{"formula": "orthorhombic Sn₂(BF₄)F₃", "sg": "Pnma", "xc": "r²SCAN+rVV10", "volume [Å³/atom]": 15.2, "experimental value": "Sn2(BF4)F3 (P21/c): volume 16.80 Å³/atom (diffraction)"}
{"formula": "stillwellite-type BaBAsO₅", "xc": "r²SCAN", "volume [Å³/atom]": 13.8, "experimental value": "BaBAsO5 (P31): volume 13.54 Å³/atom (diffraction)"}
{"formula": "LaRu₀.₅Pt₁.₅", "sg": "Fd3̄m", "case": "random alloy", "xc": "r²SCAN", "volume [Å³/atom]": 19.6}
{"formula": "Pt0.762Ti0.238Se2", "sg": "P-3m1", "case": "random alloy", "xc": "r²SCAN+rVV10", "volume [Å³/atom]": 22.1}
{"formula": "La₃Nb₀.₇Sb₀.₃O₇", "sg": "Cmcm", "case": "random alloy", "xc": "r²SCAN", "remark": "The cell didn't keep the structure that is given, since the atoms of one kind of site moved 0.17 Å together, so its values are those of a distorted form", "volume [Å³/atom]": 15.1}
{"formula": "GaN₀.₉₆₇P₀.₀₃₃", "sg": "P6₃mc", "case": "random alloy", "xc": "r²SCAN", "volume [Å³/atom]": 11.6}
{"formula": "orthorhombic SrSbF₅", "sg": "Pbcm", "xc": "r²SCAN", "volume [Å³/atom]": 15.5, "experimental value": "volume 15.55 Å³/atom (diffraction)"}
{"formula": "C8H7CoN3O2S2", "sg": "P-1", "xc": "r²SCAN+rVV10", "volume [Å³/atom]": 11.7, "experimental value": "volume 12.50 Å³/atom (298 K, diffraction)"}
{"formula": "tetragonal K₄ThMo₄O₁₆", "sg": "I4₁/a", "xc": "r²SCAN", "volume [Å³/atom]": 17.8, "experimental value": "volume 17.54 Å³/atom (293 K, diffraction)"}
{"formula": "Y1.792Sc0.208O3", "sg": "Ia-3", "case": "random alloy", "xc": "r²SCAN", "volume [Å³/atom]": 14.6}
{"formula": "rhombohedral Ca₃NiMnO₆", "sg": "R3̄c", "xc": "r²SCAN+U", "volume [Å³/atom]": 11.5}
{"formula": "YSc₃Ir₇Ge₆", "sg": "Im3̄m", "case": "random alloy", "xc": "r²SCAN", "volume [Å³/atom]": 16.2}
{"formula": "V₃Ge₀.₂₅Al₀.₇₅", "sg": "Pm3̄n", "case": "random alloy", "xc": "r²SCAN", "volume [Å³/atom]": 13.8}
{"formula": "RuSi₀.₂₃₃Zr₀.₇₆₇", "sg": "Pm3̄m", "case": "random alloy", "xc": "r²SCAN", "volume [Å³/atom]": 16.2}
{"formula": "Mn₀.₂₃₃Sc₀.₇₆₇Ni", "sg": "Pm3̄m", "case": "random alloy", "xc": "r²SCAN", "volume [Å³/atom]": 14.8}
{"formula": "CaCuO2", "sg": "Cmmm", "xc": "r²SCAN", "volume [Å³/atom]": 11.7}